Computed values

DFT-LDA run on Ta₂Fe₃Sn intermetallic (P6₃/mmc) finished: electronic DOS in a window of about ±0.4 eV centered on the Fermi energy = 1.036 states/eV per atom, degree of spin polarisation around EF = 8.99 %, largest single-site spin moment (m_max) = 1.731 μ_B
DFT (PBEsol) run on SrMgPt2Sn (I-4m2), neutral Pt vacancy, 25-atom cell finished: electronic DOS in a window of about ±0.4 eV centered on the Fermi energy = 0.488 states/eV per atom
r²SCAN+rVV10 run on Hf3Ir2RhAl3 (P-62m) finished: electronic DOS in a window of about ±0.2 eV centered on the Fermi energy = 0.443 states/eV per atom
r2SCAN meta-GGA run on Hf₂S (hafnium sulfide) (P6₃/mmc), hafnium-site iridium (Ir_Hf), sublattice concentration 1/16 finished: ΔE_sub = 0.70 eV
PBEsol+D3 run on ordered Cs₀.₅K₀.₅MgSb (P4mm), neutral cesium self-interstitial (Csᵢ), 24-atom supercell, elemental reference states finished: formation energy = 1.74 eV
HSE06+D3(BJ) run on ordered Hf₀.₅Zr₀.₅S₁.₇₅Te₀.₂₅ (Pm), sulfur-site chlorine (Cl_S) (site 3 of 7), sublattice concentration 1/14 finished: electronic DOS in a window of about ±0.4 eV centered on the Fermi energy = 0.234 states/eV per atom
DFT-LDA run on Ni₅AlSe₂ (nickel aluminum selenide) (I4/mmm), sheet, 3L finished: electronic DOS in a window of about ±0.2 eV centered on the Fermi energy = 0.491 states/eV per atom
HSEsol run on LaNi₂Ga intermetallic (R3̄m), (112̄0) slab, slab thickness = 12.4 Å (remark: doubtful: it includes the strain energy of another functional's geometry) finished: surface energy γ = 1.47 J m-2
DFT (PBEsol) run on Cl1 Sb1 Te1, sheet (remark: doubtful) finished: VBM depth below vacuum = 5.51 eV
HSE06 hybrid DFT run on Y6NiIn2 (P-62m), Zr substituting for Y (14-fold site), 1 in 18 finished: electronic DOS in a window of about ±0.4 eV centered on the Fermi energy = 0.927 states/eV per atom
MACE-MPA-0 (machine-learned potential) run on CrRu₂ intermetallic (C2/m) finished: average volume per atom = 13.3 Å^3/atom
DFT (PBEsol) run on Bi1 Br6 Cs1 Ge1 (P312) finished: average high-frequency dielectric constant = 3.826, static refractive index n(0) averaged over directions = 1.956
TASK run on As2 O3, sheet finished: computed largest Eg near the Fermi energy = 5.068 eV, computed energy gap between occupied and unoccupied states = 5.068 eV
DFT-LDA run on Sc₂Cu₂Bi intermetallic (P4/mbm), (101) slab, slab thickness = 8.4 Å (remark: doubtful: it includes the strain energy of another functional's geometry) finished: surface energy γ = 1.54 J m-2
vdW-DF2 run on Co₄Ni intermetallic (C2/m), (100) slab, slab thickness = 10.6 Å finished: electronic DOS in a window of about ±0.2 eV centered on the Fermi energy = 1.108 states/eV per atom, degree of spin polarisation around EF = -74.12 %, largest single-site spin moment (m_max) = 1.846 μ_B
MACE-MPA-0 (machine-learned potential) run on Ru16SiGe (C2/m) finished: polycrystalline transverse sound velocity = 3.350 km s⁻¹, Debye temperature from elastic wave velocities = 461.9 K
HSE06 hybrid DFT run on GdBiO3 (Cm) finished: computed largest Eg near the Fermi energy = 4.143 eV, computed energy gap between occupied and unoccupied states = 4.143 eV, largest single-site spin moment (m_max) = 6.922 μ_B; vs measured: GdBiO3 (fluorite-type cubic, Fm-3m): band gap = 2.25 eV (powder, UV-Vis diffuse reflectance)
HSE06 hybrid DFT run on Ag₁₁CuSn₃Sb (silver copper tin antimonide) (Pmm2), neutral antimony-on-silver antisite (Sb_Ag) (site 5 of 6), 32-atom supercell, elemental reference states (remark: doubtful: it includes the strain energy of another functional's geometry) finished: formation energy = 1.16 eV
r²SCAN+SOC run on Sr₂TaN₃ (strontium tantalum nitride) (C2/c), (001) slab, slab thickness = 18.7 Å finished: VBM depth below vacuum = 4.09 eV
r2SCAN meta-GGA run on AgTaS₃ (silver tantalum sulfide) (Cmcm) finished: lattice constant a = 3.388 Å, b = 14.13 Å, unit-cell edge length c = 7.780 Å, crystal density = 6.865 g cm⁻³, average nearest-neighbor distance = 2.492 Å, S–neighbour distance averaged over the 4 closest atoms = 2.580 Å; vs measured: a = 3.376, b = 14.061, c = 7.749 Å (diffraction, on the paper's own axes); AgTaS3 (phase not stated): density = 6.82 g/cm³ (orthorhombic, layered)
HSE06 hybrid DFT run on MgPb₆S₇ (magnesium lead sulfide) (P1̄), neutral missing lead atom (v_Pb) (site 2 of 3), 28-atom simulation cell finished: computed largest Eg near the Fermi energy = 1.409 eV, computed energy gap between occupied and unoccupied states = 0.000 eV
DFT (PBEsol) run on Sr5MgZn2 (Fmmm), Ba substituting for Sr (9-fold site), 1 in 20 finished: lattice constant a = 12.17 Å, b = 12.28 Å, unit-cell edge length c = 15.79 Å, doped-site bond distance d_avg, averaged over the 9 nearest neighbours = 3.740 Å, volume change per atom = 0.647 %
HSE06 hybrid DFT run on EuRu₂As₂ (europium ruthenium arsenide) (I4/mmm) (remark: doubtful: it includes the strain energy of another functional's geometry) finished: formation energy per atom = -0.84 eV per atom
r2SCAN meta-GGA run on O6 Ra2 Te1 Zn1 (Fm3̄m) finished: lattice constant a = 8.277 Å